GGA-PBE run on Cd5ZnO6 (Amm2) (remark: doubtful: it includes the strain energy of another functional's geometry) finished: E_f = -1.07 eV/atom
GGA-PBEsol run on ordered PbTe₀.₇₅Se₀.₂₅ (Pm3̄m, No. 221), -2% [110] uniaxial strain finished: E_strained − E_unstrained = 1.869 meV/atom, uniaxial normal stress (compression negative) = -0.950 GPa
MACE-MPA-0 (machine-learned potential) run on LiLaSn2O6 (P4/mmm) finished: shear modulus (VRH average) = 72.31 GPa, Young's modulus (Voigt–Reuss–Hill average) = 187.1 GPa, single-crystal elastic constant C11 = 283.2 GPa, single-crystal elastic constant C12 = 72.72 GPa, single-crystal elastic constant C13 = 96.36 GPa, single-crystal elastic constant C33 = 262.6 GPa
DFT-LDA run on D022 titanium trialuminide (I4/mmm, No. 139), -1.5% (001) biaxial strain finished: N(E) within ~0.2 eV of E_F = 0.404 states/eV per atom, Fermi velocity averaged over the Fermi surface = 4.829 10⁵ m/s
PET-MAD-S 1.6 (machine-learned potential) run on LiGaMo₂O₈ (P1̄, No. 2), -3.6% (010) biaxial strain finished: V/N = 12.4 A^3/atom; vs observed: unstrained LiGaMo2O8 (P-1): volume = 12.93 Å³/atom (293 K, diffraction)
GGA-PBE run on TaSi2CGe2 (P3m1) finished: calculated band-gap energy = 0.00 eV
r²SCAN run on Re₃C (Cmcm, No. 63), with the lattice vectors of Re₃B finished: N(E) within ~0.2 eV of E_F = 0.407 states/eV per atom
r²SCAN run on TaMoS4 (P-6m2), +3.6% biaxial strain in the (0001) plane finished: calculated band-gap energy = 0.00 eV